1. CdMn2SnO6 (space group R3): DFT (PBEsol) cell volume per atom 11.2 Å³/atom
2. Zn5Ag (space group P-62m): WC N(E) within ~0.2 eV of EF 0.162 states/eV per atom
3. BClBrI (space group P21/m), at 1 GPa: rVV10 computed electronic band gap 2.84 eV
4. ZrHfSbN (space group P-6m2): DFT (PBEsol) cell volume per atom 16.7 Å³/atom
5. Nb4B2SnTe (space group P-6m2): r2SCAN+SOC cell volume per atom 16.7 Å³/atom
6. ScNaS2O8 (space group P-3m1): r2SCAN meta-GGA cell volume per atom 13.0 Å³/atom
7. MgCdGe2P3As (space group P1), +4.5% uniaxial strain along [010]: PET-OMAD-S (machine-learned potential) E(ε) − E(0) 8.592 meV per atom, uniaxial stress (+ tensile, − compressive) 2.795 GPa
8. BiGeSbSe4 (space group R3m): r2SCAN+rVV10 mass density 6.418 g/cm^3, average nearest-neighbor distance ⟨dNN⟩ 2.795 angstrom, a-axis lattice constant 4.029 angstrom, lattice parameter c 39.72 angstrom, average of the 6 shortest interatomic distances from the Bi site 2.940 angstrom
9. Rh2CuAl (space group Fm-3m): r2SCAN meta-GGA mass density 9.495 g/cm^3, average nearest-neighbor distance ⟨dNN⟩ 2.563 angstrom, a-axis lattice constant 5.918 angstrom, average of the 8 shortest interatomic distances from the Al site 2.563 angstrom
10. HgCd2Se3 (space group Cc): GAM cell volume per atom 32.0 Å³/atom
11. ScSr2O3Cl (space group P4/nmm), uniaxial [110] strain of -1.5%: r2SCAN meta-GGA a-axis lattice constant 4.054 angstrom, lattice parameter c 14.20 angstrom, mass density 4.322 g/cm^3, average nearest-neighbor distance ⟨dNN⟩ 2.290 angstrom, shortest Cl–neighbor distance in the first coordination shell 3.002 angstrom, first-shell Cl bond distance (max.) 3.596 angstrom; vs measured: unstrained ScSr2O3Cl (P4/nmm): a = 4.081, c = 14.111 Å (single crystal, X-ray diffraction)
12. W2InCsO8 (space group P-3m1), -3% (10-10) biaxial strain: r2SCAN meta-GGA E(ε) − E(0) 6.135 meV per atom, average in-plane stress (tensile positive) -1.666 GPa